MgGeN₂ [R-3m] by SevenNet-0 (machine-learned potential) -> compression modulus 187 GPa
In₂AlSb₃ [Imm2] by PET-OMAD-S (machine-learned potential) -> compression modulus 45 GPa
Ti2Sn [P63/mmc] by PET-OMAD-S (machine-learned potential) -> compression modulus 114 GPa
NaYSe₂ [R-3m], -1.6% biaxial strain in the (0001) plane by DFT-PBEsol -> compression modulus 45 GPa
diamond-cubic Ge [Fd-3m] by PET-OMAD-S (machine-learned potential) -> compression modulus 63 GPa [lab value: bulk modulus 77 GPa (diamond cubic)]
WC-type TaN by DFT-PBE -> compression modulus 340 GPa [lab value: bulk modulus 351 GPa (powder, in situ high-pressure X-ray diffraction)]
B2 TiRu [Pm-3m], at 9 GPa by PET-OMAD-S (machine-learned potential) -> compression modulus 245 GPa
InAlNSb [R3m] by DFT-PBEsol -> compression modulus 71 GPa
GaAl2SbAs2 [I-4m2] by DFT-PBEsol -> compression modulus 64 GPa
Zr₂RuN [P6₃/mmc] by DFT-r2SCAN -> compression modulus 198 GPa
CdTe [Cmc2₁] by DFT-PBEsol -> compression modulus 41 GPa [lab value: CdTe (F-43m): bulk modulus 42.1 GPa]
NiCuAl₂ [P4/mmm] by DFT-r2SCAN -> compression modulus 156 GPa